We ran HSE06 on LaBa<sub>3</sub> (Pm-3m) and found that its atomic volume is 57 Å³/atom.
We ran r2SCAN+SOC on In4Al2PSb5 (P3m1) and found that its atomic volume is 32 Å³/atom.
When SrGeF<sub>6</sub> (strontium hexafluorogermanate) (Fm-3m) is calculated with r²SCAN (remark: doubtful: two programs disagree under PBEsol), the hole conductivity effective mass (directional harmonic mean) is 6.630 mₑ.
We ran optPBE-vdW on WTa (Fd-3m) and found that its density of states N(E) averaged over approximately E<sub>F</sub> ± 0.2 eV is 0.744 states/eV per atom and its avg. Fermi velocity v<sub>F</sub> is 6.512 10⁵ m/s.
We ran PBEsol on Mg<sub>3</sub>BeS<sub>4</sub> (I-42m) and found that its atomic volume is 20 Å³/atom.
When CdSn<sub>2</sub>Pb<sub>3</sub>Te<sub>6</sub> (C2/m) is calculated with AM05 (remark: doubtful: the gap is so narrow that the bands may be crossed or inverted), the theoretical band-gap energy is 0.1 eV.
When RbCs<sub>3</sub>S<sub>2</sub> (P-4m2) (under 1 GPa) is calculated with PBEsol (remark: without LO-TO splitting), the maximum zone-center phonon frequency (no LO-TO splitting) is 189 cm-1.
When RhAsTe (Pmn2<sub>1</sub>) is calculated with PBEsol, the density of states N(E) averaged over approximately E<sub>F</sub> ± 0.2 eV is 0.131 states/eV per atom, the G<sub>Hill</sub> is 67.61 GPa, the E<sub>Hill</sub> is 173.1 GPa, the VRH Poisson's ratio is 0.280, the v<sub>L</sub> (polycrystal) is 5.134 km s⁻¹ and the isotropic aggregate V<sub>S</sub> is 2.838 km s⁻¹.
When AuAg<sub>3</sub>Te<sub>2</sub> (R32) is calculated with PBEsol, the atomic volume is 24 Å³/atom. As measured, AuAg3Te2 (I4132) has a volume of 23.37 Å³/atom (diffraction).
We ran HSE06 on Al<sub>5</sub>GaSbAs<sub>5</sub> (P3m1) and found that its lowest ω<sub>opt</sub>(Γ) (< 0 if imaginary) is 40.65 cm-1.
We ran HSE06 on CuAlBr4 (I-4) (on the lattice of CuAlCl4) and found that its theoretical minimum direct band gap is 4.321 eV. Measurements on unstrained CuAlBr4 (P-42c) find an optical gap of 4.39 eV (powder, diffuse reflectance onset).
We ran PBEsol+SOC on PbCsCO<sub>3</sub>F (P-6m2) (remark: without LO-TO splitting) and found that its maximum zone-center phonon frequency (no LO-TO splitting) is 1407 cm-1. Measurements on it find a highest zone-centre phonon of 1407 cm⁻¹ (vibrational spectroscopy).
When CaSbNO2 (Ima2) (on the lattice of SrSbNO2) is calculated with HSE06, the theoretical minimum direct band gap is 1.796 eV.
When ZnCdMg<sub>2</sub>Te<sub>4</sub> (P-4m2) is calculated with PBEsol, the θ<sub>D</sub> from the mean sound velocity is 181.4 K.
When BiAgLi<sub>2</sub>I<sub>6</sub> (R3) is calculated with PBEsol+D3(BJ), the average electron effective mass is 0.68 mₑ.
We ran PBEsol on HgAu<sub>2</sub>Cl<sub>3</sub>I (P1) (remark: doubtful: it relaxed to a cell whose proportions differ from the given one's by over 8%) and found that its theoretical band-gap energy is 1.0 eV.